At the r2SCAN level, Co (cobalt) in Im-3m shows an average volume per atom of 11.0 Å³/atom. When Co (Fm-3m) is measured, the volume is 11.13 Å³/atom (291 K, diffraction).